Calculated properties

According to AM05, a neutral Si vacancy (site 1 of 3) in NbSi3C4 (P3m1) (32-atom cell, from the pure elements) (remark: doubtful: it includes the strain energy of another functional's geometry) has a formation enthalpy of 6.79 eV. Measurements on bulk HfO2 (monoclinic, P21/c) find a smallest direct gap of 5.61 eV (powder, 300 K, diffuse reflectance). According to revPBE, the (010) surface of monoclinic HfO2 (P21/c) (7.8 Å film) has a calculated direct band gap of 2.253 eV. According to DFT (PBEsol), ordered Sc0.5In0.125Ga0.375N (P2/m) has an atomic volume of 10.9 A^3/atom. In experiments on undoped GeO2 (rutile, P42/mnm), the band gap is 4.6 eV. According to DFT (PBE), In substituting for Ge in rutile GeO2 (P42/mnm) (25% In) has a calculated largest energy gap near the Fermi level of 1.429 eV and a calculated energy separation between the highest filled and lowest empty states of 0.000 eV.